Computed values

formula  symmetry  case  observed  method  remark  result
B2NaNbO6  No. 148  -  -  N12  -  volume 11.0 Å3/atom
BaO6SnW  No. 149  -  -  MS1  -  electron band mass 0.71 m0
BeCd3S2Se2  No. 160  -0.5% isotropic strain within the (10-10) plane  -  r²SCAN  -  minimum optical phonon frequency ω_min at the Γ point (imaginary modes negative) 27.55 cm-1; one-third of the trace of the high-frequency dielectric tensor 5.811; static refractive index n(0) averaged over directions 2.410
ordered Mg0.25Cd0.75Se  No. 160  -  -  PBEsol  -  volume 27.6 Å3/atom
Ga5P3Se3  No. 25  -  -  r²SCAN  -  theoretical electronic band gap 1.07 eV
MnP-type PtSi  -  ε_[001] = -1%, uniaxial  -  mBEEF  -  density of electronic states g(E) within roughly 0.2 eV on either side of the Fermi level 0.212 states/eV per atom; E_strained − E_unstrained 1.013 meV per atom; σ (uniaxial, tension positive) -2.243 GPa
ClI3S4Sb4  No. 8  -  -  rVV10  -  direction-averaged hole mass mh (harmonic mean) 1.234 m0; polycrystalline shear modulus in the Voigt-Reuss-Hill approximation 10.60 GPa; E_Hill 27.92 GPa; Poisson's ratio (Voigt–Reuss–Hill average) 0.317
Zn2Si  Fm-3m  +1% biaxial strain in the (001) plane  -  HSE12s  -  theoretical electronic band gap 0.00 eV
CaInScSe3  No. 63  -  -  HSE06  -  electron band mass 0.58 m0
AlLaPd2  No. 194  -  -  PBEsol  -  density of electronic states g(E) within roughly 0.2 eV on either side of the Fermi level 0.531 states/eV per atom; polycrystalline shear modulus in the Voigt-Reuss-Hill approximation 35.39 GPa; E_Hill 94.35 GPa; elastic stiffness constant C11 164.7 GPa; elastic stiffness constant C12 82.39 GPa; elastic stiffness constant C13 64.32 GPa
FH2K3  No. 164  -  -  PBEsol  without LO-TO splitting  ω_max(Γ) 802 cm-1
AuBiTe2  No. 166  -  -  HSE12  -  minimum optical phonon frequency ω_min at the Γ point (imaginary modes negative) 31.08 cm-1
MoNbPt4  No. 47  -  -  PET-MAD-S 1.6 (machine-learned potential)  -  bulk modulus K 225 GPa
Br4ClILa2  No. 38  P = 4 GPa  -  PBEsol  -  volume 27.2 Å3/atom
AsGaIn3P3  No. 38  +2% isotropic strain within the (001) plane  -  PBEsol  -  E_strained − E_unstrained 5.518 meV per atom; ⟨σ∥⟩ (tension positive) 1.755 GPa
AuBa2Sb  No. 225  -  -  HSE06  -  minimum optical phonon frequency ω_min at the Γ point (imaginary modes negative) 40.54 cm-1
Rb2GaScO4  P2/m  -  -  HSE06  doubtful  direction-averaged hole mass mh (harmonic mean) 1.247 m0
Na2SrSbH  P4/mmm  -  -  PET-MAD-S 1.6 (machine-learned potential)  without LO-TO splitting  ω_max(Γ) 815 cm-1
Ca2AuN  R-3m  -  -  MACE-MPA-0 (machine-learned potential)  -  minimum optical phonon frequency ω_min at the Γ point (imaginary modes negative) 71.52 cm-1
Hf5InPt4  No. 12  -  -  PBEsol  -  mean interatomic distance between hafnium and its 4 nearest neighbouring atoms 2.717 angstrom; mean interatomic distance between indium and its 4 nearest neighbouring atoms 2.898 angstrom
Ag2GaInSe4  No. 82  -  -  PBEsol  without LO-TO splitting  ω_max(Γ) 233 cm-1
Hf2NbSi  P4/mmm  -  -  MS-B86bl  -  density of electronic states g(E) within roughly 0.2 eV on either side of the Fermi level 0.725 states/eV per atom; Fermi-surface average of vF 3.625 10⁵ m/s
BiAlS3  P21/m  -  -  PBE0  -  theoretical minimum direct band gap 2.788 eV
Mg6O8Ti  No. 225  ε_[001] = +0.75%, uniaxial  -  HSE06+BSE  -  binding energy Eb of the lowest-energy direct exciton 1.867 eV; lowest optically allowed excitonic transition energy 3.852 eV; n_BSE(589 nm) 1.900
AgNiP  P4/nmm  -  -  r²SCAN  -  volume 14.3 Å3/atom
rock-salt NY  No. 225  ε_[001] = -3%, uniaxial  unstrained NY (Fm-3m): smallest direct gap = 1.45 eV (powder, optical absorption edge)  HISS  -  theoretical minimum direct band gap 1.984 eV; E_strained − E_unstrained 14.32 meV per atom; σ (uniaxial, tension positive) -11.12 GPa
CsNaO4Se  No. 82  -  -  PBEsol  -  electron band mass 0.64 m0
Hf3TaO  Pm-3m  +4.5% uniaxial strain along [110]  -  HISS+SOC  -  theoretical electronic band gap 0.00 eV
Cl4GaLi  No. 82  -  -  BEEF-vdW  doubtful: it relaxed to a cell whose proportions differ from the given one's by over 8%  formation energy per atom -1.54 eV atom⁻¹
GaPtSc  No. 187  -  -  HSE06  -  bulk modulus K 117 GPa
NaO4PPt  No. 140  -  -  r²SCAN  -  formation energy per atom -1.72 eV atom⁻¹
AlCd2  No. 189  lattice fixed to that of Ag2Al  -  PBEsol  -  mean nearest-neighbor separation 2.731 angstrom; average first-shell bond length around the Cd site 2.866 angstrom